Compound & Symmetry & Case & Theory & Remark & E$_{f}$ [eV/atom] & experimental value \\
\hline
monoclinic ZrSi$_{5}$Ge$_{6}$ & C2, no. 5 & - & DFT (PBE) & doubtful: it includes the strain energy of another functional's geometry & 0.18 & - \\
tetragonal TiZrBa$_{2}$O$_{6}$ & P4/mmm, no. 123 & - & WC & doubtful: it includes the strain energy of another functional's geometry & -3.51 & - \\
rutile-type magnesium fluoride & - & - & PET-MAD-S 1.6 (machine-learned potential) & - & -3.86 & formation enthalpy = -3.883 eV/atom (quoted CODATA key value) \\
CSi2 & Imm2 & - & SevenNet-l3i5 (machine-learned potential) & - & 0.09 & - \\
hexagonal Co$_{2}$Th & P6/mmm, no. 191 & - & DFT (PBEsol) & - & -0.23 & - \\
rhombohedral PtNi$_{4}$Si$_{3}$ & R3, no. 146 & - & MACE-MPA-0 (machine-learned potential) & - & -0.45 & - \\
hexagonal NiZr$_{6}$Te$_{2}$ & P$\bar{6}$2m, no. 189 & - & RPBE & - & -0.56 & - \\
tetragonal Co$_{2}$CeKO$_{6}$ & P4/mmm, no. 123 & - & DFT (PBEsol) & - & -1.81 & - \\
cubic NiCu$_{2}$Ag & F$\bar{4}$3m, no. 216 & - & DFT (PBE) & - & 0.16 & - \\
tetragonal ordered Hf$_{0.5}$Zr$_{0.5}$O$_{2}$ & P$\bar{4}$m2, no. 115 & - & DFT (PBEsol) & doubtful: it includes the strain energy of another functional's geometry & -3.52 & - \\
trigonal ordered SnS$_{0.5}$Se$_{1.5}$ & P$\bar{3}$m1, no. 164 & - & DFT (r2SCAN) & doubtful: it includes the strain energy of another functional's geometry & -0.12 & - \\
orthorhombic lanthanum indate & Imma, no. 74 & - & DFT (PBEsol) & - & -2.58 & - \\
rhombohedral MnCdAu$_{2}$Cl$_{6}$ & R3, no. 146 & - & DFT (PBEsol) & - & -0.63 & - \\
Zr8O13 & R-3 & - & MACE-MPA-0 (machine-learned potential) & - & -3.13 & - \\
tetragonal Ta$_{3}$SbS$_{10}$ & P4mm, no. 99 & - & DFT (r2SCAN) & doubtful: it includes the strain energy of another functional's geometry & -0.37 & - \\
trigonal Ti$_{2}$SSe$_{2}$Te & P$\bar{3}$m1, no. 164 & - & DFT (PBEsol) & doubtful: it includes the strain energy of another functional's geometry & -0.99 & - \\
rhombohedral Ga$_{2}$In$_{2}$Sb$_{3}$As & R3m, no. 160 & - & DFT (PBEsol) & - & -0.12 & - \\
Y3SbTe6 & - & sheet & PET-MAD-S 1.6+D3(BJ) (machine-learned potential) & - & -1.23 & - \\
tetragonal tantalum(V) oxide & I4/mmm, no. 139 & - & SevenNet-l3i5 (machine-learned potential) & - & -2.72 & Ta2O5 (phase not stated): formation enthalpy = -488.8 kcal/mol (298 K, combustion calorimetry) \\
rhombohedral Si$_{2}$CrMo$_{2}$N$_{5}$ & R3m, no. 160 & - & DFT (PBEsol) & not the ground state & -0.47 & - \\
rhombohedral AlGaO$_{3}$ & R$\bar{3}$c, no. 167 & - & MACE-MPA-0+D3(BJ) (machine-learned potential) & - & -2.58 & - \\
rhombohedral Fe$_{4}$ZnCaO$_{8}$ & R3m, no. 160 & - & DFT (PBEsol) & doubtful: it includes the strain energy of another functional's geometry & -1.48 & - \\
Heusler Ni2MnSn & Fm-3m & - & DFT (PBE) & - & -0.15 & formation enthalpy = -118.8 kJ/mol (298 K, direct reaction calorimetry) \\
monoclinic Al$_{3}$InMg$_{2}$O$_{8}$ & Cm, no. 8 & - & SCAN & doubtful: it includes the strain energy of another functional's geometry & -2.97 & - \\